formula; space group; case; theory; remark; result; experiment
trigonal RbZnBiF6; No. 149; -; r2SCAN+D3(BJ); doubtful: it includes the strain energy of another functional's geometry; formation energy from the elements -2.65 eV/atom; -
tetragonal Al2GeTe; No. 122; -; r²SCAN; -; "cell parameter a 5.983 Å; cell length c 11.96 Å; mass per unit volume 3.944 g/cm^3; average nearest-neighbor distance 2.524 Å; shortest Al–neighbor distance in the first coordination shell 2.450 Å; maximum first-shell Al–neighbour separation r_max 2.748 Å"; -
Mg4PdSn; I422; -; LDA; -; calculated Eg 0.00 eV; -
trigonal CdZrSeO6; No. 149; -; HSE06; -; wavenumber of the lowest-lying optical phonon at the Brillouin zone centre (negative if imaginary) 51.48 cm⁻¹; -
cubic Mg3HgS4; No. 215; -; HSE06; -; calculated Eg (direct) 2.998 eV; -
rhombohedral Hf2PtSe6; No. 148; -; rVV10; -; "harmonic average of the effective mass of holes over crystal directions 0.313 mₑ; Voigt–Reuss–Hill shear modulus 16.63 GPa; E_Hill 42.93 GPa; elastic stiffness constant C11 86.92 GPa; elastic stiffness constant C12 32.05 GPa"; -
monoclinic Na2HOCl; No. 11; -; r²SCAN; -; maximum zone-centre vibrational frequency of the computational cell 3779 cm⁻¹; -
rhombohedral Sr2Au3Pb; No. 166; -; r²SCAN; -; wavenumber of the lowest-lying optical phonon at the Brillouin zone centre (negative if imaginary) 29.06 cm⁻¹; -
orthorhombic PdSi2P3; No. 44; -; MACE-MPA-0 (machine-learned potential); -; "Voigt–Reuss–Hill shear modulus 29.51 GPa; E_Hill 81.31 GPa; Poisson's ratio (Voigt–Reuss–Hill average) 0.378; vL (polycrystal) 6.235 km s⁻¹; shear sound speed (polycrystalline) 2.764 km s⁻¹; θD from elastic constants 352.4 K"; -
BaCaAg4S4; C2/m; -; HSE06; -; calculated Eg (direct) 1.721 eV; -
cubic tin disulfide; No. 227; uniaxial [001] strain of -3.6%; CHGNet 0.3.0 (machine-learned potential); -; "energy difference ΔE with respect to the unstrained lattice 1.554 meV atom⁻¹; uniaxial stress σ (positive in tension) -0.488 GPa"; -
rhombohedral FrInSe2; No. 166; -; MS0; -; calculated Eg 1.36 eV; -
cubic Ba3AsCl3; No. 221; -; PBEsol; -; "harmonic average of the effective mass of holes over crystal directions 0.305 mₑ; Voigt–Reuss–Hill shear modulus 17.07 GPa; E_Hill 43.17 GPa; elastic stiffness constant C11 74.36 GPa; elastic stiffness constant C12 8.64 GPa"; -
monoclinic Y3Sc2AlN6; No. 12; -; r²SCAN; doubtful; me* 0.28 mₑ; -
tetragonal Ta2Al; No. 139; -; rev-vdW-DF2; without LO-TO splitting; top zone-centre optical mode 304 cm⁻¹; -
cubic Hf4GeC3; No. 221; -; LDA; -; formation energy from the elements -0.53 eV/atom; -
Ra2ZnSO6; Fm-3m; -; HISS; without LO-TO splitting; top zone-centre optical mode 718 cm⁻¹; -
InBi; P4/nmm; +2.4% biaxial strain in the (001) plane; PBEsol; -; "cell parameter a 5.013 Å; cell length c 4.683 Å; mass per unit volume 9.137 g/cm^3; average nearest-neighbor distance 3.149 Å; shortest In–neighbor distance in the first coordination shell 3.149 Å; maximum first-shell In–neighbour separation r_max 3.741 Å"; unstrained InBi (PH4I type (B10), P4/nmm): a = 5, c = 4.77 Å
hexagonal Mn2Ge; No. 194; [0001], [11-20] shear strain component = +1.5%; MACE-MPA-0 (machine-learned potential); without LO-TO splitting; top zone-centre optical mode 249 cm⁻¹; -
monoclinic Pb2Mg2SeSTe2; No. 6; -; PBEsol; -; "harmonic average of the effective mass of holes over crystal directions 0.309 mₑ; Voigt–Reuss–Hill shear modulus 23.78 GPa; E_Hill 61.29 GPa; Poisson's ratio (Voigt–Reuss–Hill average) 0.288; vL (polycrystal) 3.497 km s⁻¹"; -
hexagonal KLuO2; No. 194; -; HISS+SOC; -; calculated Eg 6.26 eV; -
monoclinic Mg3Zn3SnO8; No. 12; -; SevenNet-l3i5 (machine-learned potential); -; "Voigt–Reuss–Hill shear modulus 59.50 GPa; E_Hill 154.9 GPa; Poisson's ratio (Voigt–Reuss–Hill average) 0.301; vL (polycrystal) 6.346 km s⁻¹; shear sound speed (polycrystalline) 3.383 km s⁻¹; θD from elastic constants 506.2 K"; -
CaV2O6; C2/m; -1% uniaxial strain along [001]; PBEsol; without LO-TO splitting; top zone-centre optical mode 999 cm⁻¹; unstrained CaV2O6 (C2/m): highest zone-centre phonon 958 cm⁻¹ (powder, Raman spectroscopy)
tetragonal GaAlN2; No. 129; ε_biax = +0.8% in the (001) plane; sX-LDA; -; calculated Eg 2.92 eV; -